Simulation summary

rhombohedral B₄C, r²SCAN-relaxed geometry by r2SCAN0 => calculated bandgap energy 3.4 eV [lab value: band gap = 2.09 eV (boron carbide, exact stoichiometry not stated; later revised value)]
spinel MnFe₂O₄ by r2SCAN+rVV10 => cell parameter a 8.434 Å [lab value: a = 8.56 Å (H1_1 (spinel type), diffraction)]
phenacite-type Ge₃N₄ by B3LYP => formation enthalpy 0.0 eV/atom [lab value: Ge3N4 (phase not stated): formation enthalpy = -65.3 kJ/mol (298 K)]
antifluorite Be₂B by PBE0 => formation enthalpy 0.1 eV/atom [lab value: formation enthalpy = -16.7 kcal/mol, or -0.241 eV/atom (298 K)]
LuNiC2 in Amm2 by revPBE+D3 => volume 11 Å³ per atom
9R-BaRuO₃ by r2SCANh (remark: in its own antiferromagnetic order) => magnetization M 0.0 μ_B/atom [lab value: BaRuO3 (3C cubic perovskite, Pm-3m): saturation moment per atom = 0.16 μB]
CaF₂ in Fm-3m by DFT-PBE (remark: without LO-TO splitting) => highest optical phonon frequency at Γ 306 cm^-1 [lab value: highest zone-centre phonon = 320 cm⁻¹ (fluorite, Raman spectroscopy)]
Ba₂SmInSe₅ in Cmc2₁ by DFT-PBE => formation enthalpy -1.6 eV/atom
CsCl-type LaAg in Pm-3m by rev-vdW-DF2 => formation enthalpy -0.3 eV/atom
fluorite-type AuGa₂ by r2SCAN+D4 => bulk modulus 95 GPa
GaBr₃ in P2₁/c by PBE0 => calculated Eg^dir 5.59 eV
Ti₂AlN MAX phase by vdW-DF2 => elastic stiffness coefficient c33 264 GPa, elastic stiffness coefficient c44 114 GPa, elastic stiffness coefficient c66 107 GPa
Nb₄AlC₃ in P6₃/mmc by DFT (r2SCAN) => effective isotropic shear modulus μ 154 GPa, aggregate Young's modulus 376 GPa, polycrystalline Poisson's ratio ν 0.223, elastic stiffness coefficient c11 442 GPa, elastic stiffness coefficient c12 129 GPa, elastic stiffness coefficient c13 135 GPa [lab value: shear modulus = 127 GPa (413 MAX phase), Young's modulus = 306 GPa, Poisson's ratio = 0.2 (413 MAX phase)]
titanite-type CaSi₂O₅ by r2SCAN+D4 => effective isotropic shear modulus μ 73.7 GPa, aggregate Young's modulus 195 GPa, polycrystalline Poisson's ratio ν 0.323, elastic stiffness coefficient c11 282 GPa, elastic stiffness coefficient c12 93.0 GPa, elastic stiffness coefficient c13 97.3 GPa
Sc₅Ge₃ in P6₃/mcm by HSE06+D3 => cell parameter a 7.815 Å, c-axis lattice parameter 5.763 Å [lab value: a = 7.94, c = 5.88 Å (hexagonal)]
D023 HfAl₃ by hybrid DFT (HSE06) => formation enthalpy -0.5 eV/atom [lab value: formation enthalpy = -148 kJ/mol, or -0.3835 eV/atom (powder, 300 K, high-temperature direct drop calorimetry)]